DFT results

According to rev-vdW-DF2, a freestanding sheet of B$_2$CSe [R3m] (4L) (remark: doubtful) has an EA of 3.81 eV.

At the PET-OMat-S (machine-learned potential) level, a neutral selenium vacancy ($\mathrm{V_{Se}}$) (site 1 of 3) in Zn$_2$SeTe [P3m1] (vs. pure elements, 36 atoms/cell) shows a formation energy of 3.12 eV.

According to DFT (LDA), Pb$_2$MoWO$_8$ [I$\bar{4}$] (remark: doubtful: it includes the strain energy of another functional's geometry) has a mixing energy relative to PbWO$_4$ and PbMoO$_4$ in the I41/a structure of 0.233 meV per atom.

At the DFT-r2SCAN level, AlBP$_2$ [P$\bar{4}$m2] (remark: doubtful: it includes the strain energy of another functional's geometry) shows a mixing energy relative to AlP and BP in the F$\bar{4}$3m structure of 276.8 meV per atom.

At the LAK level, MgCd$_2$S$_3$ [Cm] shows a calculated VBM–CBM gap of 2.59 eV.

According to PET-OMat-S (machine-learned potential), W2CoIr3 [R-3m] (remark: not the ground state) has a ΔE$_f$ of 0.11 eV/atom.

According to DFT-PBE, a neutral lithium interstitial ($\mathrm{Li_{i}}$) in MgGa$_2$O$_4$ [R3m] (vs. pure elements, 28 atoms/cell) (remark: doubtful: it includes the strain energy of another functional's geometry) has a formation energy of 1.39 eV.

According to DFT-PBEsol, the (11-20) surface of CoAgCu [P3m1] (4.0 Å film) (remark: not the ground state) has a density of states N(E) averaged over approximately E$_F$ ± 0.2 eV of 0.871 states/eV per atom, a spin polarization near the Fermi level of -61.85 % and a maximum atom-resolved spin moment of 1.858 μ_B.

According to vdW-DF-C09, a freestanding sheet of GeSb$_2$Se$_2$Te$_2$ [R3m] (2L) (remark: doubtful) has an EA of 4.81 eV.

At the DFT-PBEsol level, a substitutional antimony impurity at the selenium site ($\mathrm{Sb_{Se}}$) (site 1 of 2) in Cd$_3$Se$_2$Te [P2$_1$] (1/8 substitution) shows an a of 4.383 Å, a b lattice parameter of 7.256 Å, a c of 11.73 Å, a mean dopant–neighbour distance over the 4 closest atoms of 2.732 Å and a volumetric strain based on volume per atom of 1.410 %.

At the vdW-DF-cx level, Ga substituting for Si in WTiSi2 [P-6m2] (12.5% Ga) shows a density of states N(E) averaged over approximately E$_F$ ± 0.4 eV of 0.561 states/eV per atom.

According to DFT-PBE, Ni substituting for Zn (site 2 of 2) in MgZn2O3 [Cmc21] (1 in 8) has a total magnetic moment per cell of 2 μ_B and a maximum atom-resolved spin moment of 1.498 μ_B.

At the vdW-DF-cx level, the (010) surface of Ta2O5 [Cmmm] (13.1 Å film) shows an EA of 4.71 eV. Experiment gives Ta2O5 (phase not stated) an electron affinity of 3.3 eV.

At the r2SCAN+D3(BJ) level, GaSe [P-6m2] (remark: doubtful: it includes the strain energy of another functional's geometry) shows a ΔE$_f$ of -0.68 eV/atom. Experimentally, it has a formation enthalpy of -159 kJ/mol (298 K).

At the DFT-r2SCAN level, a (001) slab of LiNbO$_3$ [C2/c] (thickness t = 19.6 Å) shows a specific surface energy of 2.31 J m⁻².

According to DFT-PBE, TiMoFe$_2$ [P4/mmm] (remark: without LO-TO splitting) has a maximum zone-center phonon frequency (no LO-TO splitting) of 285 cm-1.